Co2SiO4 (Fd-3m): theory against experiment

Highest zone-center phonon (calculated without LO-TO splitting)
- calculated, r2SCAN+U: 834 cm⁻¹
- expt.: 838 cm⁻¹ (Raman)

Density
- calculated, PBE: 5.133 g/cm³
- calculated, r2SCAN+rVV10: 5.32 g/cm³
- calculated, r2SCAN+U+rVV10: 5.19 g/cm³
- calculated, r2SCAN+U: 5.15 g/cm³
- calculated, HSE06: 5.17 g/cm³
- calculated, PBEsol: 5.323 g/cm³
- calculated, r2SCAN: 5.18 g/cm³
- expt.: 5.17 g/cm³ (spinel)
- expt.: 5.173 g/cm³ (γ (spinel), 296 K, X-ray diffraction)

Lattice constant a
- calculated, PBEsol: 8.062 Å
- calculated, PBE: 8.157 Å
- expt.: 8.137 Å (spinel)
- expt.: 8.138 Å (γ (spinel), 300 K, X-ray diffraction)